Benchmark for LiSmGe2 (Pnma)

Volume. Calculations give 20.11 Å³/atom with r2SCAN. Measurements give 19.92 Å³/atom (200 K, diffraction).